In2AgBa (R3m) was studied in DFT-HSE06, where its volume equals 31.5 Å³/atom.
Sn7Ge6Si3 (Pm) was studied in DFT-PBEsol, where its volume equals 27.0 Å³/atom.
Within DFT-HSE06, Lu2O2Te (P-3m1) is found to have a volume of 17.9 Å³/atom.
Ga4BAs5 (I-4) was studied in PET-MAD-S 1.6 (machine-learned potential), where its volume equals 20.6 Å³/atom.
Within PET-OMAD-S (machine-learned potential), VMg4SbAs6 (Cm) is found to have a volume of 26.0 Å³/atom.
ZnPdSb2 (P-3m1) was studied in DFT-r2SCAN, where its volume equals 21.6 Å³/atom.
Ce2N2Se (P-3m1) was studied in DFT-HSE06, where its volume equals 18.2 Å³/atom.
Ru2HfB2 (I4/mmm) was studied in DFT-r2SCAN, where its volume equals 12.0 Å³/atom.
Within SG4, zinc silicon arsenide (ZnSiAs2) (R3m) (+1% biaxial strain in the (11-20) plane) is found to have a volume of 21.7 Å³/atom.
mercury(II) metavanadate (HgV2O6) (C2/m) was studied in r2SCAN+rVV10, where its volume equals 12.0 Å³/atom. Experiment gives HgV2O6 (Pbca) a volume of 11.69 Å³/atom (293 K, diffraction).
RbInO2 (R-3m) (+3% uniaxial strain along [0001]) was studied in SevenNet-0 (machine-learned potential), where its volume equals 16.6 Å³/atom.
Within optB88-vdW, OsAsSe (P21/c) is found to have a volume of 18.5 Å³/atom.
Tl2YLaS4 (P2/m) was studied in MS1, where its volume equals 28.1 Å³/atom.
Al2InPAs2 (Imm2) (at 0.5 GPa) was studied in DFT-r2SCAN, where its volume equals 23.5 Å³/atom.
Ni3ScMg2 (P4/mmm) was studied in DFT-PBEsol, where its volume equals 14.2 Å³/atom.
ZnHg3Te4 (Pm) was studied in GAM, where its volume equals 37.5 Å³/atom.
titanium orthosilicate (TiSiO4) (Cmmm) was studied in r2SCAN+D3(BJ), where its volume equals 9.0 Å³/atom.
Within DFT-PBEsol, AlGaP2 (P-4m2) (-2.4% biaxial strain in the (110) plane) is found to have a volume of 19.8 Å³/atom.
Within rigid-ion Morse (force field), SrMgO2 (P4/nmm) is found to have a volume of 14.1 Å³/atom.
Within DFT-r2SCAN, Al2Ni3In (R-3m) is found to have a volume of 13.9 Å³/atom.
Within DFT-HSE06, Zr2MnB4 (Immm) (remark: doubtful) is found to have a volume of 11.4 Å³/atom.
Ga7P5As2 (R3m) was studied in DFT-PBEsol, where its volume equals 20.8 Å³/atom.
Within GFN1-xTB (tight binding), Ga4P3Sb (Amm2) is found to have a volume of 23.9 Å³/atom.
Ga2MnSO3 (P1) was studied in DFT-HSE06 (remark: not the ground state), where its volume equals 15.4 Å³/atom.